Simulation summary

Q: What does r2SCAN+rVV10 give for Y2MoO5(O2) [P-1]?
A: The formation energy is -2.78 eV per atom.

Q: What does r2SCAN+rVV10 give for NiSc2Se5 [Cm]?
A: The formation energy is -1.30 eV per atom.

As measured, ZrAl2 (P63/mmc) has a formation enthalpy of -168.9 kJ/mol (C14 Laves, MgZn2 type (hP12), 298 K, solution calorimetry in liquid Al).
Task: estimate the GGA-PBEsol result for hexagonal Laves phase zirconium dialuminide.
Answer: formation energy -0.55 eV per atom

Task: estimate the HSEsol result for Li2Cd4BeSe6 [I-4].
Answer: formation energy -0.81 eV per atom

Task: estimate the r²SCAN result for Ga2WN4 [Pmn21].
Answer: formation energy -0.30 eV per atom

Q: What does r²SCAN give for TmFeRh2 [Fm-3m]?
A: The formation energy is -0.54 eV per atom.

Task: estimate the r2SCAN+U result for TiSi2O5 [Immm].
Answer: formation energy -2.86 eV per atom

Q: What does r²SCAN give for Zr2TiN4 [Pnma]?
A: The formation energy is -1.69 eV per atom.

Task: estimate the r²SCAN result for RhHfO2(BO3) [Pc].
Answer: formation energy -2.49 eV per atom

Task: estimate the r²SCAN result for Cd2Zn3O5 [Cmc21].
Answer: formation energy -1.46 eV per atom

Task: estimate the r²SCAN result for W3SiN6 [Cm].
Answer: formation energy -0.72 eV per atom

Task: estimate the r2SCAN+rVV10 result for MgIn2SnP4 [I-42m].
Answer: formation energy -0.38 eV per atom

Q: What does r²SCAN give for InGa3O6 [R3]?
A: The formation energy is -1.99 eV per atom.

Task: estimate the r2SCAN+rVV10 result for HgMnTe [P4/nmm].
Answer: formation energy -0.32 eV per atom

Q: What does r²SCAN give for NbCrPt5 [P6/mmm]?
A: The formation energy is -0.29 eV per atom.

Q: What does r²SCAN give for Ga3O4 [P2_1/c]?
A: The formation energy is -1.89 eV per atom.